Relaxed structures from a DFT study of interstitial Ni in BaTiO3 (R3m)

They can include metastable forms and reference structures, such as a clean host or a free molecule. Learned potentials proposed many of the starting structures, and made any amorphous part.

A periodic cell (Ba12NiO36Ti12, charge +1, atomic moments summing to 1 μB), relaxed in r2SCAN:
61
Lattice="-5.6797 6.5584 -4.6628 2.8399 8.198 4.6628 5.6797 6.5584 -4.6628" pbc="T T T"
O -2.838 9.837 -6.919
O 2.853 9.814 -6.875
O -1.435 12.267 -6.881
O 1.359 12.305 -6.89
O 0.011 14.759 -6.855
O 1.414 17.19 -6.897
Ti 0.009 13.079 -5.857
O -2.78 6.54 -4.594
Ba 0.017 6.558 -4.605
O -1.442 9.041 -4.59
Ba 2.814 11.43 -4.608
O -0.045 11.469 -4.57
O 1.412 13.921 -4.552
O 2.824 16.355 -4.569
O 1.394 18.86 -4.572
O 2.858 6.581 -4.506
O 4.239 8.986 -4.504
O 1.333 9.05 -4.518
O 4.195 13.918 -4.53
Ti -0.073 9.849 -3.569
Ti 2.82 14.719 -3.555
Ti 5.695 9.803 -3.539
Ni 4.331 7.343 -3.327
Ba 0.019 3.233 -2.281
Ba -2.862 8.146 -2.325
O -2.838 13.021 -2.27
Ba 0.013 13.082 -2.319
Ba 5.677 13.093 -2.29
O -1.352 15.581 -2.272
Ba 2.86 18.014 -2.318
O -1.45 5.708 -2.203
O 1.335 5.764 -2.192
O -0.119 8.155 -2.199
O -1.477 10.632 -2.247
O 1.377 10.736 -2.192
O 4.182 10.676 -2.193
O 2.82 13.12 -2.204
O 1.418 15.601 -2.241
O 4.297 15.577 -2.2
Ba 2.461 8.378 -2.07
Ti -0.065 6.5 -1.195
Ti -2.861 11.382 -1.239
Ti 2.838 11.517 -1.201
Ti 0.065 16.346 -1.208
Ti 5.696 16.324 -1.191
Ba -2.535 14.545 -0.217
Ba 2.798 4.921 0.008
Ba 5.646 9.814 0.028
O 1.362 2.457 0.098
O -0.045 4.867 0.125
O 4.191 7.389 0.082
Ba -0.048 9.819 0.06
O -1.343 12.248 0.109
O 1.425 12.306 0.144
O 4.279 12.326 0.114
O 1.389 7.385 0.152
O 2.8 9.814 0.153
Ti 2.835 8.17 1.114
Ti 5.703 13.028 1.145
Ti 0.06 13.017 1.167
O 1.403 9.01 2.478
